When Cd3 S1 Se2(001) surface (space group Immm, No. 71) (17.7 Å film) is calculated with LDA (remark: doubtful: it includes the strain energy of another functional's geometry), the surface energy is 0.64 J/m².
When face-centered cubic titanium(110) surface (5.7 Å film) is calculated with PBE (remark: doubtful: it includes the strain energy of another functional's geometry), the surface energy is 2.09 J/m². When Ti (phase not stated) is measured, the mean surface energy is 1.69 J/m² (at melting point).
When ordered InTe0.5S0.5(100) surface (space group Pmn21, No. 31) (6.4 Å film) is calculated with PBEsol (remark: doubtful: it includes the strain energy of another functional's geometry), the surface energy is 0.41 J/m².
We ran PBE+D3(BJ) on an ultrathin sheet of indium monosulfide (InS) (space group P63/mmc, No. 194) (1 layer) and found that its calculated smallest direct gap is 2.004 eV. Measurements on bulk InS (β, orthorhombic) find a smallest direct gap of 2.58 eV.
We ran PBEsol on an ultrathin sheet of S2 Se2 Ti1 V1 and found that its calculated band gap is 0.00 eV.
When Br1 Ge3 I5 (space group P3m1, No. 156) is calculated with rVV10, the shear modulus (Hill average) is 9.60 GPa, the Young's modulus (Hill average) is 24.85 GPa, the elastic constant C11 is 39.98 GPa and the elastic constant C12 is 14.11 GPa.
We ran PBE+D3(BJ) on a sheet of InGaS2 (space group R3m) (1 layer) and found that its cleavage energy is 0.31 J/m².
When Pt1 Se1 Te1(11-20) surface (space group P3m1, No. 156) (11.8 Å film) is calculated with PBEsol, the calculated band gap is 0.00 eV.
We ran PET-OMat-S (machine-learned potential) on MgCdZn3Se5 (space group Imm2) and found that its lowest optical phonon at the zone centre (negative if imaginary) is 40.66 cm⁻¹.
We ran PBEsol on Al5 Ga1 P6 (space group P1, No. 1) and found that its lattice constant a is 3.868 Å, its lattice constant b is 6.691 Å and its lattice constant c is 10.22 Å.
When a Ti_Ta center in Co6 Mo1 Ta1 (space group P4/mmm, No. 123) (1 in 4) is calculated with PET-MAD-S 1.6 (machine-learned potential), the substitution energy is -0.29 eV.
We ran HSE06 on a N_O center (site 2 of 3) in Hg1 Mg3 O6 Zn2 (space group C2, No. 5) (1 in 18) and found that its calculated gap between filled and empty levels is 1.816 eV, its net spin moment of the cell is 1 μB and its largest spin moment on one atom is 0.549 μB.
When CsCl-type nickel monoaluminide(110) surface (8.2 Å film) is calculated with PBEsol, the work function is 4.98 eV. In experiments on it, the work function is 4.81 eV (CsCl structure (B2), (110) face, photoemission low-energy cutoff).
We ran LDA on ordered PtTe1.25S0.75 (space group P3m1, No. 156) and found that its density of states within about 0.4 eV of the Fermi level is 0.345 states/eV per atom.
When an ultrathin sheet of ordered Cd0.5Zn0.5Cl2 (space group P2/m, No. 10) (1 layer) is calculated with PBE+D3(BJ), the calculated band gap is 4.08 eV.
When a B_C center in a sheet of carbon (C) (1.85% B) is calculated with non-SCC DFTB+LJ (tight binding), the calculated gap between filled and empty levels is 0.000 eV.
We ran LDA on C1b MnPtSn and found that its density of states within about 0.4 eV of the Fermi level is 0.560 states/eV per atom, its spin polarisation near the Fermi level is -4.92 % and its largest spin moment on one atom is 3.376 μB. Measurements on it find an ordered moment of 3.52 μB (cubic half-Heusler, for Mn, 2 K, powder neutron diffraction).
When an ultrathin sheet of Mo1 Se1 Te1 (space group Pmma, No. 51) (1 layer) is calculated with PET-OMAD-S+D3(BJ) (machine-learned potential), the cleavage energy is 0.93 J/m².
When GeSi2O6 (space group C2) is calculated with PBEsol, the lattice constant a is 8.659 Å, the lattice constant b is 4.922 Å and the lattice constant c is 5.505 Å.
When B2CSe (space group R3m) is calculated with rev-vdW-DF2 (remark: doubtful), the mean electron effective mass is 0.51 electron masses.
When a Br_S center (site 1 of 3) in ordered Sn0.5Ge0.5S1.5Se0.5 (space group P1, No. 1) (1 in 18) is calculated with r2SCANh (remark: doubtful), the calculated widest gap near the Fermi level is 1.167 eV.
When an ultrathin sheet of Cl6 Mn1 Sn1 (space group R3, No. 146) (2 layers) is calculated with PBE (remark: doubtful: the reference from which the result counts may be unsound), the ionization potential is 6.12 eV.
When the (100) face of silver tetrathiophosphate (Ag3PS4) (space group Pmn21, No. 31) (3.8 Å film) is calculated with PBEsol, the electron affinity is 3.49 eV.
When stannic oxide (SnO2) (space group P-3m1, No. 164) is calculated with SevenNet-l3i5+D3(BJ) (machine-learned potential), the formation energy is -1.56 eV per atom. Measurements on SnO2 (tetragonal, P42/mnm) find a formation enthalpy of -577.6 kJ/mol (298.15 K).